Simulation summary

When Ru4Ir3 (P3m1, No. 156) (-1.5% uniaxial strain parallel to [11-20]) is calculated with CHGNet 0.3.0 (machine-learned potential), the elastic strain energy is 2.002 meV/atom and the axial stress under uniaxial loading (tensile positive) is -3.020 GPa.
We ran GW (G0W0@PBE) on LiBaAs (P-6m2) and found that its calculated minimum direct energy gap is 1.088 eV.
When CaSO4 (calcium sulfate) (F-43m, No. 216) (+1% uniaxial strain parallel to [111]) is calculated with HSE06, the calculated VBM–CBM gap is 6.6 eV.
We ran PBE on PbZn4S5 (I4/mmm, No. 139) and found that its formation energy per atom is -0.4 eV atom⁻¹.
When TaSiC2 (P3m1, No. 156) is calculated with MACE-MPA-0 (machine-learned potential), the lowest optical-branch frequency at the BZ center (negative for an imaginary mode) is 131.2 1/cm.
We ran RPBE on Cu2Te (copper(I) telluride) (C2/c, No. 15) and found that its energy relative to the Fm-3m phase is -28.63 meV/atom.
When IrPtGeSi (Pm, No. 6) (+3% biaxial strain parallel to (001)) is calculated with PBE, the cell parameter a is 5.707 Å, the cell parameter along the b axis is 3.749 Å, the lattice parameter c is 6.036 Å, the D_calc is 12.55 g/cc, the ⟨dNN⟩ is 2.448 Å and the shortest Si nearest-neighbour distance is 2.412 Å.
We ran AM05 on Co6HfZr2Si6 (C2/m, No. 12) (-0.8% biaxial strain parallel to (001)) and found that its N(E) within ~0.4 eV of EF is 0.571 states/eV per atom.
When BiScSe2Te (R3m) is calculated with PBE+D3(BJ), the formation energy per atom is -0.9 eV atom⁻¹.
We ran GFN1-xTB (tight binding) on Nb2Mo2SSe7 (P3m1, No. 156) (+0.5% biaxial strain parallel to (0001)) and found that its calculated VBM–CBM gap is 0.0 eV.
When EuReC2 (Cmcm, No. 63) is calculated with PBE+U, the maximum atom-resolved spin moment is 6.670 μ_B.
We ran MS2 on marcasite iron disulfide (Pnnm, No. 58) and found that its calculated VBM–CBM gap is 1.5 eV.
When an isolated sheet of CoNiBr4 is calculated with LDA, the maximum atom-resolved spin moment is 2.263 μ_B.
We ran PET-OMat-S (machine-learned potential) on NiV2 (Fm-3m, No. 225) (remark: without LO-TO splitting) and found that its highest optical phonon frequency at Γ is 226 1/cm.
We ran SevenNet-0 (machine-learned potential) on an isolated sheet of YCl3 (yttrium chloride) and found that its formation energy per atom is -2.4 eV atom⁻¹.
We ran LDA+SOC on AgIn (P-6m2, No. 187) (+2.25% [11-20] uniaxial strain, lateral dimensions fixed) and found that its N(E) within ~0.2 eV of EF is 0.331 states/eV per atom and its mean Fermi speed is 10.72 10⁵ m/s.
We ran PET-OMat-S (machine-learned potential) on In3PAsSb (P3m1, No. 156) and found that its lowest optical-branch frequency at the BZ center (negative for an imaginary mode) is 30.28 1/cm.
We ran PBE on TaWS4 (P-3m1, No. 164) (under biaxial strain of +2.4% in the (0001) plane, other dimensions fixed) (remark: doubtful) and found that its N(E) within ~0.4 eV of EF is 0.325 states/eV per atom.
When SrAl2Si2 (P-3m1, No. 164) (+3% biaxial strain parallel to (0001)) is calculated with PBE, the volume per atom is 24 Å³/atom.
When an isolated sheet of Tl4O3 (ε_biax = +1% in plane) is calculated with PBEsol, the calculated VBM–CBM gap is 1.0 eV.
When RbMn2AsSe (I-4m2) is calculated with MACE-MPA-0 (machine-learned potential) (remark: not the ground state; without LO-TO splitting), the highest optical phonon frequency at Γ is 243 1/cm.
We ran HSE06@PBE on GaAlSb2 (Cm) (+3.6% uniaxial strain along [100], other dimensions held) and found that its calculated minimum direct energy gap is 0.966 eV.
When HfZrC2 (R-3m, No. 166) is calculated with PBE, the formation energy per atom is -1.0 eV atom⁻¹.
When cubic cesium lead bromide (+1.2% uniaxial strain parallel to [110]) is calculated with PBE, the directionally averaged hole effective mass (harmonic mean) is 0.183 m0, the elastic strain energy is 0.281 meV/atom and the axial stress under uniaxial loading (tensile positive) is 0.175 GPa. Experiment gives unstrained CsPbBr3 (Pnma) a hole mass of 0.24 m_e (single crystal, angle-resolved photoelectron spectroscopy).